DFT results

| formula | symmetry | system | experiment | theory | remark | mean atomic volume [A^3/atom] |
|---|---|---|---|---|---|---|
| IrPtSn₄ | P4/mmm, no. 123 | - | - | TM | - | 21.6 |
| Ca₂CuO₂Cl | R3̄m, no. 166 | - | - | PBEsol | - | 17.8 |
| antifluorite magnesium methanide | - | +1.5% (001) biaxial strain | - | vdW-DF3-opt1 | - | 13.6 |
| CsKAgF₅ | Pmmm, no. 47 | - | - | HSE12s | doubtful: it relaxed to a cell whose proportions differ from the given one's by over 8% | 20.8 |
| Hg₂SnGeAs₄ | I4̄, no. 82 | - | - | B1WC | - | 26.2 |
| In₃AlAs₂Sb₂ | Cmm2, no. 35 | +0.5% [010] uniaxial strain | - | HSE06 | - | 30.2 |
| Ru₃Zn₂Si | Cmmm, no. 65 | - | - | MS0 | - | 12.9 |
| SrCa3Te2S2 | Cmmm | -0.75% biaxial strain in the (001) plane | - | PET-MAD-S 1.6 (machine-learned potential) | - | 28.7 |
| Ta2MoPt | Fm-3m | - | - | HSE06 | - | 16.5 |
| Sn₂TeS₂ | C2/m, no. 12 | - | - | rev-vdW-DF2 | - | 26.1 |
| cubic BaFeO₃ | Pm3̄m, no. 221 | +1.2% (111) biaxial strain | unstrained BaFeO3 (R3m): volume = 13.08 Å³/atom (293 K, diffraction) | r2SCAN-L | - | 12.4 |
| BaMg₂Ag₃ | P6/mmm, no. 191 | - | - | WC | - | 23.3 |
| Zr2Se | P-3m1 | - | Zr2Se (Pnnm): volume = 19.98 Å³/atom (diffraction) | r2SCAN | - | 22.0 |
| Sr₃AsClBr₂ | P4/mmm, no. 123 | - | - | PBEsol | - | 32.8 |
| SrLaCu₄Si₄ | Cmmm, no. 65 | - | - | PBEsol | - | 16.7 |
| VW₂NbSi₈ | P4/mmm, no. 123 | - | - | BEEF-vdW | - | 13.7 |
| K2Li2SeTe | P4mm | +2.4% uniaxial strain along [110] | - | PET-OMat-S (machine-learned potential) | - | 28.1 |
| AgHg2BSe4 | Pmn21 | - | - | PBEsol | - | 23.4 |
| Ca₂AgAuP₂ | C2/m, no. 12 | - | - | r2SCAN | - | 20.8 |
| Be2Zn2Se3Te | R3m | - | - | r2SCAN | - | 21.4 |
| Ca₂ScTaO₆ | R3̄, no. 148 | - | - | PBEsol | - | 12.2 |
| Lu₂Sc₃In₂N₇ | R3m, no. 160 | - | - | MACE-MPA-0 (machine-learned potential) | - | 12.4 |
| AlB2-type NbB2 | P6/mmm | -0.8% biaxial strain in the (10-10) plane | - | PBEsol+SOC | - | 9.0 |
| Mg2CdZn2Se5 | R3m | +1.5% biaxial strain in the (0001) plane | - | PET-OMat-S (machine-learned potential) | - | 26.7 |